- rubidium lithium tantalum oxide (RbLiTa2O6) [Pmm2, orthorhombic]: r2SCAN+rVV10 effective mass of electrons 0.49 mₑ
- magnesium zinc oxide (MgZnO2) [P3m1, trigonal], -2.25% axial strain in the [11-20] direction: PBE0@PBE calculated lowest direct band-gap energy E_dir 3.804 eV; vs expt.: MgZnO2 (alloy, P63mc): band gap 4.5 eV (film)
- K3NaTe2O6 [P-3, trigonal], (0001) biaxial strain, ε∥ = -3.6%, ε⊥ = 0: optB86b-vdW calculated band-gap energy 3.51 eV
- Cu-Al compound Cu3Al [Pmmm, orthorhombic]: LAK average volume per atom 12.7 Å^3/atom
- Ti-Ni-Al compound TiNiAl2 [I4/mmm, tetragonal], +3% axial strain in the [001] direction: DFT-PBEsol density of states within about 0.2 eV of the Fermi energy 1.058 states/eV per atom, mean carrier speed at the Fermi energy 2.048 10⁵ m/s, largest atomic spin magnetic moment 0.006 μ_B
- lead indium zirconium oxide (PbIn2ZrO6) [R32, rhombohedral]: SevenNet-l3i5+D3(BJ) (machine-learned potential) (remark: without LO-TO splitting) highest-frequency Γ mode without LO–TO splitting 653 cm-1
- Co3ZnFe8O16 [P-4m2]: PBE+U ΔHf -1.66 eV atom⁻¹
- Mn-Co-Fe compound MnCoFe2 [C2/m, monoclinic], +3.38% shear, axes [100] and [010]: MEAM (force field) strain energy 3.075 meV/atom, shear stress σs 1.957 GPa
- GeBiSbS4 [R3m, rhombohedral]: SCAN (remark: doubtful: it includes the strain energy of another functional's geometry) ΔHf -0.22 eV atom⁻¹
- vanadium tungsten molybdenum sulfide (VW2MoS8) [P3m1, trigonal], P = 0.5 GPa: PBE+D3(BJ) dilatation ΔV/V -0.964 %
- rock-salt GaP [Fm-3m]: PET-MAD-S 1.6 (machine-learned potential) average volume per atom 16.7 Å^3/atom; vs expt.: GaP (F-43m): volume 20.24 Å³/atom (diffraction)
- Ba2SrTi3O9 [P4mm]: revPBE calculated band-gap energy 1.77 eV